Computed values

compound, symmetry, case, theory, remark, calculated E_g [eV], experimental value
PtTi2O6, Pbcn, -, r2SCAN meta-GGA, -, 1.66, -
W4ON5, Cm, -, HSE06 hybrid DFT, -, 0.47, -
Mg3B2Te6, R-3c, -, HSE06 hybrid DFT, -, 1.55, -
Na3Cu3O4, C2/m, -, r2SCAN+U, -, 1.48, -
vanadium pentoxide, C2/m, -, HSE06 hybrid DFT, -, 3.54, "V2O5 (Pmmn): optical gap 2.31 eV (powder, diffuse reflectance)"
Ti3WN6, C2/m, -, r2SCAN meta-GGA, -, 0.00, -
AuScTe3, P2/m, -, r2SCAN+rVV10, -, 0.00, -
MgOs2O6, Pbcn, -, r2SCAN meta-GGA, -, 0.59, -
TlGaO3, R-3, -, HSE06 hybrid DFT, -, 1.66, -
Na2NiBr4, Pbam, -, HSE06 hybrid DFT, -, 3.54, -
ordered Sc0.8Ga0.2N, I4/m, -, HSE06 hybrid DFT, -, 1.61, -
chalcopyrite copper aluminum diselenide, I-42d, -, HSE06 hybrid DFT, -, 2.28, band gap 2.5 eV (optical absorption and thermoreflectance)
Sb2SiSe5, Cmc21, -, r2SCAN+rVV10, -, 0.84, -
RuV2O5, P-1, -, HSE06 hybrid DFT, -, 1.04, -
bismuth indate, P-1, -, r2SCAN meta-GGA, -, 2.88, -
GeTa2Te6, C2/m, spin-restricted, r2SCAN+rVV10, -, 0.00, -
AlO(NO3), F-43m, -, GW (G₀W₀@r2SCAN), -, 4.98, -
Ag2CdGeTe2Se2, C2, -, HSE06 with spin-orbit coupling, -, 0.63, -
cuprous ferrite, Pnma, -, HSE06 hybrid DFT, -, 2.99, CuFeO2 (R-3m): band gap 1.5 eV (p-type)
MoPO4·H2O, C2/c, -, HSE06 hybrid DFT, -, 3.60, -
CaTaWC, C2/m, -, r2SCAN meta-GGA, -, 0.00, -
zirconia, P42/nmc, -, HSE06 hybrid DFT, -, 5.71, band gap 5.8 eV (tetragonal)
Li2Nb3O3, R-3m, -, r2SCAN meta-GGA, -, 0.00, -
NaCaNdF6, P3, -, r2SCAN0, 4f levels left out, 11.14, -